According to GFN1-xTB (tight binding), Sc(Ti) in a sheet of titanium diselenide (TiSe2) (14.3% Sc doping) has a density of states within about 0.4 eV of the Fermi level of 0.904 states/eV per atom.

At the DFT-LDA level, InGa3Al2N6 (space group P3m1) shows an energy of formation of -0.98 eV per atom.

According to rSCAN, Nb2LiNaO6 (space group R3) has a theoretical band gap of 3.59 eV.

Experimentally, LiCl (Fm-3m) has a volume of 17.00 Å³/atom (diffraction). According to GGA-PBE, B1 lithium chloride has a volume of 17.0 Å³ per atom.

According to GGA-PBE, a NiCoMoSi3(11-20) slab (space group R3m) (3.8 Å slab) has a density of states within about 0.2 eV of the Fermi level of 0.977 states/eV per atom.

According to GGA-PBE, FeAgAs (space group P4/nmm) has an energy of formation of 0.03 eV per atom.

According to GGA-PBEsol, a FeMgF4(100) slab (space group Cmmm) (10.0 Å slab) has a work function of 5.45 eV.

According to r²SCAN, neutral V(Te) (next to 2 Pb and 4 Sn) in SnPbTe2 (space group Cmmm) (-1% equibiaxial strain in (110) ∥ cubic {100}, supercell size: 32 atoms) has a theoretical gap between filled and empty levels of 0.000 eV.

At the HSE06@PBE level, an AlGa4P5(100) slab (space group Imm2) (7.8 Å slab) shows a theoretical band gap of 2.03 eV.

At the GGA-PBE level, Ag(Si) (site 2 of 2) in GeSi3O8 (space group Immm) (1/9 substitution) (remark: doubtful) shows a substitution energy of 10.06 eV.

According to r²SCAN, a cubic silver(I) oxide(111) slab (space group Pn-3m) (10.9 Å slab) (remark: doubtful: it includes the strain energy of another functional's geometry) has a surface energy of 0.64 J/m².

At the r²SCAN+D3(BJ) level, I(S) (next to 3 Hf) in SnHfS2Se2 (space group P3m1) (1/8 substitution) shows a lattice constant a of 3.728 Å, a lattice constant c of 12.43 Å, a mean distance from the doped site to its 3 nearest neighbours of 2.956 Å and a change in volume per atom of 2.929 %.

At the GGA-PBEsol level, a Ni2MgO3(10-10) slab (space group P-3m1) (10.3 Å slab) shows a work function of 4.87 eV.

At the r²SCAN level, a ZrHfCN(11-20) slab (space group R3m) (8.1 Å slab) (remark: doubtful: it includes the strain energy of another functional's geometry) shows a surface energy of 3.29 J/m².

According to PBE+D3(BJ), Na2BrCl (space group P4/mmm) (remark: doubtful: it includes the strain energy of another functional's geometry) has an energy of mixing from NaBr and NaCl in the Fm-3m structure of 12.40 meV/atom.

At the GGA-PBEsol level, Cd12Se9Te2S (space group Cm) shows an energy of formation of -0.53 eV per atom.

At the DFT-LDA level, neutral V(Fe) in L12 FeNi3 (space group Pm-3m) (32-atom supercell) shows a mean outward shift of the defect site's first shell of neighbours of -0.020 Å and a largest shift of a host atom of 0.020 Å.

At the PET-OMat-S (machine-learned potential) level, Si4SnGe3 (space group P-43m) shows a volume of 23.4 Å³ per atom.

According to SCAN, InAlGa2O6 (space group R3) (remark: doubtful: it includes the strain energy of another functional's geometry) has an energy of mixing from InGa3O6 and InAl3O6 in the R3 structure of -3.135 meV/atom.

At the GGA-PBE level, neutral V(Hf) in SnHfO4 (space group F-43m) (24-atom supercell) (remark: doubtful) shows a largest spin moment on one atom of 0.763 μB.

At the GGA-PBE level, Mn substituting for Co in V3Co (space group Pm-3n) (1 in 8) shows a density of states within about 0.4 eV of the Fermi level of 0.990 states/eV per atom.

According to GGA-PBEsol, a ZnHg2Be(001) slab (space group P2_1) (18.8 Å slab) has a density of states within about 0.2 eV of the Fermi level of 0.311 states/eV per atom.

According to GGA-PBE, As(N) (next to 3 Hf and 3 Zr) in TiZrHfN3 (space group P3m1) (1/12 substitution) has a substitution energy of 5.26 eV.

At the PBE+D3(BJ) level, As(Se) (3-fold site) in rhombohedral bismuth(III) selenide (space group R-3m) (4.76% As doping) (remark: doubtful: the moment doesn't fit the electron count, so bands are partly filled on this k-mesh) shows a theoretical gap between filled and empty levels of 0.000 eV.